Computed values

compound; symmetry; theory; remark; result; measured
LaAu2Ge2; I4/mmm; B3LYP; -; "lattice parameter a 4.614 Å; unit-cell parameter c 10.451 Å"; a = 4.422, c = 10.45 Å (ThCr2Si2-type tetragonal, 300 K, powder XRD)
cyanospinel potassium zinc cyanide; -; optB88-vdW; -; lattice parameter a 12.454 Å; a = 12.57 Å (H1_1 (spinel type), diffraction)
bismuth selenoiodide; #62; revTPSS; -; "lattice parameter a 8.721 Å; lattice parameter b 4.211 Å; unit-cell parameter c 10.824 Å"; a = 8.697, b = 4.221, c = 10.574 Å (293 K, diffraction, on the paper's own axes)
corundum-type Co4Nb2O9; -; HSE06+D3; D3 may have made this false; "lattice parameter a 5.135 Å; unit-cell parameter c 13.985 Å"; a = 5.177, c = 14.168 Å (diffraction)
NaBa2Cu3S5; #12; r²SCAN; -; "lattice parameter a 16.525 Å; lattice parameter b 5.517 Å; unit-cell parameter c 10.392 Å"; -
Y5Sn3; #193; r²SCAN; -; "lattice parameter a 8.960 Å; unit-cell parameter c 6.599 Å"; a = 8.902, c = 6.536 Å (precipitate in Ti alloy)
pyrite-type platinum diantimonide; #205; LAK; -; lattice parameter a 6.628 Å; a = 6.428 Å
Cu2MgSiS4; #31; B3LYP; -; "lattice parameter a 7.647 Å; lattice parameter b 6.583 Å; unit-cell parameter c 6.285 Å"; a = 7.563, b = 6.448, c = 6.179 Å (293 K, diffraction, on the paper's own axes)
NaYbP2S6; #2; MS2; -; "lattice parameter a 6.942 Å; lattice parameter b 7.104 Å; unit-cell parameter c 9.136 Å; unit-cell parameter α 87.08 deg; unit cell parameter beta 88.29 deg; interaxial angle gamma 88.42 deg"; -
MnBr2; P-3m1; r²SCAN+U+rVV10; -; "lattice parameter a 3.861 Å; unit-cell parameter c 6.243 Å"; a = 3.868 Å (CdI2 type)
HfAu2; #139; SCAN; -; "lattice parameter a 3.533 Å; unit-cell parameter c 8.571 Å"; a = 3.52 Å (MoSi2 type)
Mn2Mo3O8; P63mc; HSEsol; -; "lattice parameter a 5.720 Å; unit-cell parameter c 10.220 Å"; a = 5.797 Å (Zn2Mo3O8 type, hexagonal)